First-principles data

| Formula | Symmetry | measured | Method | Remark | net magnetic moment μ [μB/atom] |
|---|---|---|---|---|---|
| L10 titanium monoaluminide | - | - | DFT (PBE) | - | 0.00 |
| Tl2CeP2S7 | P21/c | - | optB88-vdW | - | 0.08 |
| iron disilicide | #64 | - | PBE+D3 | - | 0.00 |
| ferrosilite (iron(II) metasilicate) | #61 | - | B3LYP | in its own antiferromagnetic order | 0.00 |
| natalyite (NaVSi2O6) | - | - | LAK | in its own antiferromagnetic order | 0.00 |
| spinel cobaltosic oxide | - | - | vdW-DF2 | in its own antiferromagnetic order | 0.00 |
| cubic Laves phase SmRh2 | - | saturation moment per atom 0.11 μB (polycrystal, 2 K, vibrating sample magnetometry at 5 T) | SCAN | 4f moments left out | 0.00 |
| gadolinium rhodium silicide (GdRh2Si2) | #139 | - | revPBE | in its own antiferromagnetic order | 0.00 |